Pb2(SeO4)F2 [C2/c] was studied in r2SCAN+rVV10, where its enthalpy of formation equals -1.60 eV atom⁻¹.
Within DFT (PBE), intermetallic NbGa<sub>5</sub> [I4/mmm, no. 139] is found to have an enthalpy of formation of -0.17 eV atom⁻¹.
CsZnSbAs [P4/nmm, no. 129] was studied in DFT (PBE), where its enthalpy of formation equals -0.30 eV atom⁻¹.
RbLi4Br5 [C2] was studied in r2SCAN meta-GGA, where its enthalpy of formation equals -1.75 eV atom⁻¹.
lithium pyrosilicate [P-42<sub>1</sub>m, no. 113] was studied in r2SCAN+rVV10, where its enthalpy of formation equals -2.64 eV atom⁻¹.
Within DFT (PBE), RbBaCl3 [Pnma] is found to have an enthalpy of formation of -2.34 eV atom⁻¹.
Within DFT (PBE), chromium niobium nitride (CrNbN) [P4/nmm, no. 129] is found to have an enthalpy of formation of -0.76 eV atom⁻¹.
Within r2SCAN+U, Li<sub>5</sub>V<sub>3</sub>Te<sub>7</sub>O<sub>30</sub> [P1, no. 1] is found to have an enthalpy of formation of -1.60 eV atom⁻¹.
zirconium vanadate [R-3m, no. 166] was studied in r2SCAN+U, where its enthalpy of formation equals -2.79 eV atom⁻¹.
KLaThTe4 [I212121] was studied in r2SCAN+rVV10, where its enthalpy of formation equals -1.59 eV atom⁻¹.
manganese vanadium oxide (Mn<sub>2</sub>V<sub>4</sub>O<sub>13</sub>) [C2, no. 5] was studied in r2SCAN+U, where its enthalpy of formation equals -2.19 eV atom⁻¹.
neptunium nickel silicide (NpNi<sub>4</sub>Si) [Cmmm, no. 65] was studied in r2SCAN meta-GGA, where its enthalpy of formation equals -0.49 eV atom⁻¹.
BaSbSe2F [P-1] was studied in r2SCAN+rVV10, where its enthalpy of formation equals -1.94 eV atom⁻¹.
Within r2SCAN+U, molybdenum(III) oxide [Immm, no. 71] is found to have an enthalpy of formation of -1.84 eV atom⁻¹.
Within r2SCAN meta-GGA, Y2IrGe6 [Amm2] is found to have an enthalpy of formation of -0.52 eV atom⁻¹.
Measurements on OsAl (Pm-3m) find a formation enthalpy of -77 kJ/mol (powder, direct synthesis calorimetry). Within r2SCAN meta-GGA, CsCl-type OsAl is found to have an enthalpy of formation of -0.44 eV atom⁻¹.
barium strontium niobium oxide (Ba<sub>2</sub>SrNb<sub>2</sub>O<sub>8</sub>) [P2<sub>1</sub>/c, no. 14] was studied in r2SCAN meta-GGA, where its enthalpy of formation equals -3.14 eV atom⁻¹.
Within r2SCAN+rVV10, TiSi<sub>2</sub>O<sub>6</sub> [P-1, no. 2] is found to have an enthalpy of formation of -3.13 eV atom⁻¹.
europium vanadium bromide (Eu<sub>2</sub>VBr<sub>6</sub>) [R-3, no. 148] was studied in DFT (PBE), where its enthalpy of formation equals -1.62 eV atom⁻¹.
Within r2SCAN meta-GGA, gallium monoxide [Imm2, no. 44] is found to have an enthalpy of formation of -1.73 eV atom⁻¹.
Within r2SCAN meta-GGA, intermetallic LaPtGa [I4<sub>1</sub>md, no. 109] is found to have an enthalpy of formation of -1.09 eV atom⁻¹.
K2NiF4-type Sr<sub>2</sub>CoO<sub>4</sub> was studied in r2SCAN meta-GGA, where its enthalpy of formation equals -2.30 eV atom⁻¹.
Within r2SCAN+U, lithium nickel aluminum oxide (Li<sub>2</sub>NiAlO<sub>4</sub>) [P-1, no. 2] is found to have an enthalpy of formation of -2.28 eV atom⁻¹.
AgVO3 [R-3] was studied in r2SCAN meta-GGA, where its enthalpy of formation equals -1.83 eV atom⁻¹.
Within r2SCAN+D4, CH2SCl4 [P-1] is found to have an enthalpy of formation of -0.27 eV atom⁻¹.
intermetallic Dy<sub>4</sub>MgBi<sub>5</sub> [P3m1, no. 156] was studied in r2SCAN meta-GGA, where its enthalpy of formation equals -0.86 eV atom⁻¹.
Within r2SCAN meta-GGA, CaFeOSe [Cmc2<sub>1</sub>, no. 36] is found to have an enthalpy of formation of -1.83 eV atom⁻¹.
Cs<sub>2</sub>BeTeS [Ima2, no. 46] was studied in HSEsol, where its enthalpy of formation equals -1.07 eV atom⁻¹.
Within r2SCAN meta-GGA, RbPtF3 [Pm-3m] is found to have an enthalpy of formation of -1.82 eV atom⁻¹.
intermetallic LaPd<sub>2</sub>Al<sub>3</sub> [P6/mmm, no. 191] was studied in r2SCAN meta-GGA, where its enthalpy of formation equals -0.88 eV atom⁻¹.
Within r2SCAN meta-GGA, intermetallic Ni<sub>3</sub>Ga<sub>4</sub> [P4/mmm, no. 123] is found to have an enthalpy of formation of -0.35 eV atom⁻¹.
Within HSEsol, intermetallic LiSrBi [Pnma, no. 62] is found to have an enthalpy of formation of -1.00 eV atom⁻¹.